compound	symmetry	case	functional	remark	volume [Å³/atom]	experimental value
hexagonal SrPtP (strontium platinum phosphide)	P-6m2, No. 187	-	MACE-MPA-0 (machine-learned potential)	-	22.1	-
SiGe	Pmma	-	GFN1-xTB (tight binding)	-	23.1	-
monoclinic PtCu2 intermetallic	C2/m, No. 12	-	EAM (force field)	-	12.1	-
cubic ZnTiIrGa intermetallic	F-43m, No. 216	-	HSE06 hybrid DFT	-	14.4	-
cubic Co7Al intermetallic	Fm-3m, No. 225	uniaxial strain ε = -1.5% along [001]	r2SCAN meta-GGA	-	11.1	-
monoclinic YLuCu2Te4 (yttrium lutetium copper telluride)	P2/m, No. 10	-	optB88-vdW	-	28.5	-
L12 NbIr3	-	uniaxial strain ε = +3% along [111]	PET-OMAD-S (machine-learned potential)	-	14.9	unstrained NbIr3 (Pm-3m): volume 14.72 Å³/atom (diffraction)
rhombohedral PtAl4 intermetallic	R-3m, No. 166	-	DFT (PBEsol)	-	15.7	-
trigonal lithium indium telluride (LiInTe2)	P-3m1, No. 164	P = 2 GPa	MACE-MPA-0 (machine-learned potential)	-	25.9	-
orthorhombic Si3Se4	Pbam, No. 55	-	PET-MAD-S 1.6 (machine-learned potential)	-	22.3	-
rhombohedral InGaNAs	R3m, No. 160	-	HSE06 hybrid DFT	-	19.0	-
triclinic CuAgCdSiSe2Te2	P1, No. 1	-	DFT-LDA	-	25.3	-
monoclinic YCuSnSe2S	Cc, No. 9	(100) biaxial strain, ε = -1.2%	r2SCAN+rVV10	-	22.9	-
rhombohedral NaKO (sodium potassium oxide)	R3m, No. 160	-	MACE-MPA-0 (machine-learned potential)	-	19.7	-
trigonal BaV2F6 (barium vanadium fluoride)	P-31m, No. 162	-	WC	not the ground state	16.1	-
tetragonal Cu2CoBr4 (copper cobalt bromide)	I-42m, No. 121	-	r2SCANh	-	25.4	-
trigonal TiMoSi2C4	P3m1, No. 156	P = 8 GPa	r2SCAN meta-GGA	-	11.3	-
BaCa3Pd	Pm-3m	-	PET-OMAD-S (machine-learned potential)	-	36.9	-
cubic Na2LiSb (sodium lithium antimonide)	F-43m, No. 216	-	HSE06 hybrid DFT	-	23.0	-
monoclinic MgPbZnSnTe4	P2/m, No. 10	-	PET-MAD-S 1.6 (machine-learned potential)	-	29.1	-
rhombohedral In2Al2PSb3	R3m, No. 160	-	PET-OMAD-S (machine-learned potential)	-	29.3	-
Ba3SrNb2O9	P-3m1	-	HSE06 hybrid DFT	-	15.6	Ba3SrNb2O9 (P63/mmc): volume 16.33 Å³/atom (diffraction)
orthorhombic Cd2MgSTe2	Imm2, No. 44	-	DFT (PBEsol)	-	30.1	-
Ti8PbGe3	Imm2	at 5 GPa	r2SCAN meta-GGA	-	15.9	-